monoclinic LiAgCu₁₆ [C2/m] by r²SCAN → mass per unit volume 8.824 g cm⁻³, ⟨dNN⟩ 2.500 angstrom, cell length a 8.458 angstrom, lattice constant b 7.687 angstrom, c 7.222 angstrom, β angle of the conventional unit cell 114.9 degrees
Na4Y2ScInSe8 [C2/m] by HSE → mass per unit volume 4.469 g cm⁻³, ⟨dNN⟩ 2.838 angstrom, cell length a 13.99 angstrom, lattice constant b 8.091 angstrom, c 8.382 angstrom, β angle of the conventional unit cell 123.8 degrees
orthorhombic NiCu₂Ru₆ [Immm] by r²SCAN → mass per unit volume 11.37 g cm⁻³, ⟨dNN⟩ 2.584 angstrom, cell length a 3.644 angstrom, lattice constant b 7.845 angstrom, c 8.095 angstrom, mean bond length at the Cu site for 12-fold coordination 2.640 angstrom
MnFeTi3O8 [Cm] by r²SCAN (remark: not the ground state) → mass per unit volume 4.409 g cm⁻³, ⟨dNN⟩ 1.956 angstrom, cell length a 10.47 angstrom, lattice constant b 5.959 angstrom, c 4.974 angstrom, β angle of the conventional unit cell 111.8 degrees
Ta4TiV3Fe4 [P2/m] by r²SCAN → mass per unit volume 11.46 g cm⁻³, ⟨dNN⟩ 2.529 angstrom, cell length a 4.954 angstrom, lattice constant b 5.048 angstrom, c 6.653 angstrom, β angle of the conventional unit cell 90.00 degrees
Pt2Te2Se5S3 [P1] by rVV10 → mass per unit volume 6.523 g cm⁻³, ⟨dNN⟩ 2.567 angstrom, cell length a 6.741 angstrom, lattice constant b 6.918 angstrom, c 7.631 angstrom, mean bond length at the Se site for 2-fold coordination 2.682 angstrom
monoclinic Ag₂Pt₂AlGa [Pm] by r²SCAN → mass per unit volume 12.40 g cm⁻³, ⟨dNN⟩ 2.608 angstrom, cell length a 7.012 angstrom, lattice constant b 2.843 angstrom, c 9.440 angstrom, β angle of the conventional unit cell 90.36 degrees
monoclinic BaSrHfS₄ [P2₁/m] by HSE → mass per unit volume 4.303 g cm⁻³, ⟨dNN⟩ 2.563 angstrom, cell length a 7.120 angstrom, lattice constant b 7.016 angstrom, c 8.630 angstrom, β angle of the conventional unit cell 107.8 degrees
orthorhombic Fe₃Ir₃Co₈ [Cmmm] by r²SCAN → mass per unit volume 12.06 g cm⁻³, ⟨dNN⟩ 2.488 angstrom, cell length a 3.622 angstrom, lattice constant b 25.55 angstrom, c 3.619 angstrom, mean bond length at the Ir site for 12-fold coordination 2.615 angstrom
monoclinic Sr₄MgZnSbAs₃ [Cm] by HSE → mass per unit volume 4.446 g cm⁻³, ⟨dNN⟩ 2.844 angstrom, cell length a 16.82 angstrom, lattice constant b 4.454 angstrom, c 7.845 angstrom, β angle of the conventional unit cell 90.38 degrees
trigonal WHf₂S₆ [P3̄1m] by GGA-PBEsol → mass per unit volume 6.846 g cm⁻³, ⟨dNN⟩ 2.414 angstrom, cell length a 6.160 angstrom, c 5.411 angstrom, mean bond length at the Hf site for 6-fold coordination 2.515 angstrom
Cs2ZnCdAs2 [P-4m2] by GGA-PBEsol → mass per unit volume 5.627 g cm⁻³, ⟨dNN⟩ 2.977 angstrom, mean bond length at the Cd site for 4-fold coordination 2.709 angstrom, mean bond length at the Zn site for 4-fold coordination 2.709 angstrom
hexagonal TaRu₃ [P6₃/mmc] by r²SCAN → mass per unit volume 13.84 g cm⁻³, ⟨dNN⟩ 2.701 angstrom, cell length a 5.556 angstrom, c 4.348 angstrom, mean bond length at the Ru site for 12-fold coordination 2.739 angstrom
YMnFeGe2 [F222] by GGA-PBEsol → mass per unit volume 7.241 g cm⁻³, ⟨dNN⟩ 2.496 angstrom, mean bond length at the Mn site for 4-fold coordination 2.364 angstrom, mean bond length at the Fe site for 4-fold coordination 2.364 angstrom
monoclinic TiNbCoSi₂ [C2/m] by r²SCAN → mass per unit volume 6.140 g cm⁻³, ⟨dNN⟩ 2.358 angstrom, cell length a 9.530 angstrom, lattice constant b 3.703 angstrom, c 8.924 angstrom, β angle of the conventional unit cell 118.5 degrees
rhombohedral Pt₆S₇O [R32] by r²SCAN → mass per unit volume 8.956 g cm⁻³, ⟨dNN⟩ 2.219 angstrom, cell length a 8.960 angstrom, c 11.29 angstrom, mean bond length at the O site for 3-fold coordination 2.094 angstrom, mean bond length at the S site for 3-fold coordination 2.287 angstrom
cubic Rb₆BiAsS₈ [P4̄3m] by HSE → mass per unit volume 3.273 g cm⁻³, ⟨dNN⟩ 2.691 angstrom, cell length a 8.115 angstrom, mean bond length at the Bi site for 4-fold coordination 2.447 angstrom, mean bond length at the As site for 4-fold coordination 2.184 angstrom
monoclinic Hf₃MoS₄Te₂Se₂ [Cm] by r²SCAN → mass per unit volume 6.557 g cm⁻³, ⟨dNN⟩ 2.556 angstrom, cell length a 12.64 angstrom, lattice constant b 7.542 angstrom, c 7.451 angstrom, β angle of the conventional unit cell 123.3 degrees
tetragonal Ag₂HgGeS₄ [I4̄] by r²SCAN → mass per unit volume 5.523 g cm⁻³, ⟨dNN⟩ 2.357 angstrom, cell length a 5.799 angstrom, c 11.04 angstrom, mean bond length at the S site for 4-fold coordination 2.478 angstrom; vs expt.: Ag2HgGeS4 (orthorhombic): density 5.629 g/cm³ (X-ray density)
monoclinic Ge₃SnSiC₃ [Cm] by r²SCAN → mass per unit volume 5.622 g cm⁻³, ⟨dNN⟩ 2.023 angstrom, mean bond length at the Si site for 3-fold coordination 1.925 angstrom, mean bond length at the Sn site for 3-fold coordination 2.226 angstrom
monoclinic BaY₂SeS₂ [C2/m] by r²SCAN → mass per unit volume 5.040 g cm⁻³, ⟨dNN⟩ 2.866 angstrom, cell length a 22.05 angstrom, lattice constant b 4.080 angstrom, c 7.088 angstrom, β angle of the conventional unit cell 108.7 degrees
MgNiPd3Ag4 [Imm2] by r²SCAN → mass per unit volume 9.859 g cm⁻³, ⟨dNN⟩ 2.724 angstrom, cell length a 4.006 angstrom, lattice constant b 8.345 angstrom, c 8.400 angstrom, mean bond length at the Pd site for 12-fold coordination 2.795 angstrom
monoclinic indium disilicate [C2/m] by r²SCAN → mass per unit volume 4.991 g cm⁻³, ⟨dNN⟩ 1.717 angstrom, cell length a 6.657 angstrom, lattice constant b 8.648 angstrom, c 4.716 angstrom, β angle of the conventional unit cell 102.8 degrees; vs expt.: density 5112 kg/m³, a = 6.626, b = 8.604, c = 4.707 Å (single crystal, 300 K, single-crystal X-ray diffraction, on the paper's own axes)
triclinic Ag₂Si₄Bi₅As [P1] by r²SCAN → mass per unit volume 6.744 g cm⁻³, ⟨dNN⟩ 2.593 angstrom, cell length a 7.395 angstrom, lattice constant b 7.584 angstrom, c 7.634 angstrom, mean bond length at the As site for 4-fold coordination 2.460 angstrom
monoclinic Pd₂AgSn [C2/m] by GGA-PBEsol → mass per unit volume 11.16 g cm⁻³, ⟨dNN⟩ 2.807 angstrom, mean bond length at the Ag site for 12-fold coordination 2.853 angstrom
monoclinic LaY₃Hf₂Zr₂O₁₄ [C2/m] by r²SCAN → mass per unit volume 6.615 g cm⁻³, ⟨dNN⟩ 2.125 angstrom, cell length a 12.91 angstrom, lattice constant b 7.457 angstrom, c 7.463 angstrom, β angle of the conventional unit cell 125.2 degrees
monoclinic Tl₄In₃GaC₆ [Pm] by r²SCAN → mass per unit volume 8.697 g cm⁻³, ⟨dNN⟩ 2.202 angstrom, cell length a 6.646 angstrom, lattice constant b 3.728 angstrom, c 10.37 angstrom, β angle of the conventional unit cell 104.2 degrees